DFT results

According to MACE-MPA-0 (machine-learned potential), Ta<sub>2</sub>As<sub>2</sub>SO in P-1 (remark: doubtful: it relaxed to a cell whose proportions differ from the given one's by over 8%) has a lowest optical phonon at the zone centre (negative if imaginary) of 47.63 cm⁻¹.

According to r2SCAN, HfYGe in P4/nmm has a density of states within about 0.2 eV of the Fermi level of 0.657 states/eV per atom, a shear modulus (Hill average) of 52.78 GPa, a Young's modulus (Hill average) of 132.9 GPa, an elastic constant C11 of 151.7 GPa, an elastic constant C12 of 77.78 GPa and an elastic constant C13 of 47.90 GPa.

According to BLYP, Pt<sub>6</sub>SiSb in P4/mmm has a density of states within about 0.2 eV of the Fermi level of 0.692 states/eV per atom.

According to PET-OMAD-S (machine-learned potential), B2 AlIr in Pm-3m ([001] axis strained uniaxially by -0.75%) has a volume of 13.3 Å³/atom.

According to HISS, Ru<sub>11</sub>Si<sub>5</sub> in Pm-3m (remark: doubtful: the cell isn't fully relaxed) has a magnetic moment of 0.37 μB/atom.

According to HSE06, WO3 in Pbcn (+1.2% uniaxial strain along [001]) (remark: doubtful) has an electron effective mass of 0.40 m_e. In the lab, unstrained WO3 (P21/c) shows an electron mass of 0.9 m_e (298 K, approximate value).

According to TASK, VInCaF<sub>6</sub> in P312 ([0001] axis strained uniaxially by -1%) has a density of states within about 0.2 eV of the Fermi level of 0.659 states/eV per atom, a spin polarisation near the Fermi level of 100 % and a largest spin moment on one atom of 1.994 μB.

According to PBEsol, ZnIrCrTi in F-43m (uniaxial [001] strain of -3%, laterally clamped) has an orbital moment of the most magnetic element of 0.042 μB, an energy relative to the unstrained cell of 11.48 meV/atom and a uniaxial stress, positive in tension of -8.980 GPa.

According to PBEsol, FeB in Pnma (NSP calculation) has a density of states within about 0.2 eV of the Fermi level of 1.306 states/eV per atom and an energy relative to the ferromagnetic start of 92.03 meV per Fe atom.

According to PBEsol, 36H-SiC in P3m1 (uniaxial [0001] strain of +4.5%, laterally clamped) has an electron effective mass of 0.57 m_e. Experiment gives unstrained SiC (alpha, wurtzite, P63mc) an electron mass of 0.6 m_e (300 K).

At the PBEsol level, Sn7Si2C3 in Cm shows a formation energy of 0.63 eV/atom.

At the r2SCAN level, SnInSb in I4mm shows an elastic constant C13 of 10.27 GPa, an elastic constant C33 of 41.41 GPa, an elastic constant C44 of 3.59 GPa, a Poisson's ratio (Hill average) of 0.347, a longitudinal speed of sound in a polycrystal of 2.400 km/s and a transverse speed of sound in a polycrystal of 1.161 km/s.

At the PBEsol level, Cr<sub>4</sub>YC<sub>4</sub> in I4/m shows a lattice constant a of 7.726 Å, a lattice constant c of 3.157 Å, a density of 6.078 g/cm³ and a mean distance to the nearest neighbour of 1.967 Å.

At the HSE06 level, In2AlSb3 in I4/mmm (+1.5% uniaxial strain along [110]) shows a calculated band gap of 0.00 eV.

According to PBEsol, Sn<sub>4</sub>O<sub>5</sub> in C2/m has a formation energy of -1.23 eV/atom.

According to HSE06+D3, rhombohedral S in R-3 (-0.75% biaxial strain in the (11-20) plane) has a volume of 25.7 Å³/atom. Experiment gives unstrained S (R-3) a volume of 24.10 Å³/atom (diffraction).

According to r2SCAN, Mg<sub>2</sub>GaZr in I4/mmm (fixed ZrGaAl<sub>2</sub> cell) has a mean distance to the nearest neighbour of 2.765 Å and a mean distance from the Mg site to its 12 nearest neighbours of 2.924 Å.

At the LDA level, Cd<sub>6</sub>Pb<sub>2</sub>S<sub>7</sub>Se in P3m1 shows a calculated band gap of 0.78 eV.

At the SCAN+rVV10 level, In<sub>3</sub>NaSb<sub>2</sub>Te<sub>2</sub> in P-4m2 (remark: doubtful: the gap is so narrow that the bands may be inverted) shows an electron effective mass of 0.05 m_e.

According to HSE06, AuK<sub>5</sub>As<sub>2</sub> in R-3m has an elastic constant C33 of 50.28 GPa, an elastic constant C44 of 4.27 GPa, a Poisson's ratio (Hill average) of 0.317, a longitudinal speed of sound in a polycrystal of 2.989 km/s, a transverse speed of sound in a polycrystal of 1.547 km/s and an elastic Debye temperature of 161.8 K.

According to BEEF-vdW, Cu<sub>4</sub>AgPt<sub>2</sub> in R3m has a density of states within about 0.2 eV of the Fermi level of 0.340 states/eV per atom.

According to r2SCAN, Cd5HgO6 in C2/m (+1.6% biaxial strain in the (001) plane, other dimensions held) has a density of states within about 0.4 eV of the Fermi level of 0.267 states/eV per atom, an energy relative to the unstrained cell of 6.328 meV/atom and a mean in-plane stress, positive in tension of 4.806 GPa.

According to PET-OMAD-S+D3(BJ) (machine-learned potential), Ga<sub>3</sub>Al<sub>5</sub>Rh<sub>8</sub> in R3 has a volume of 13.2 Å³/atom.

According to SevenNet-0 (machine-learned potential), ScLi4Sn in F-43m has a volume of 17.3 Å³/atom.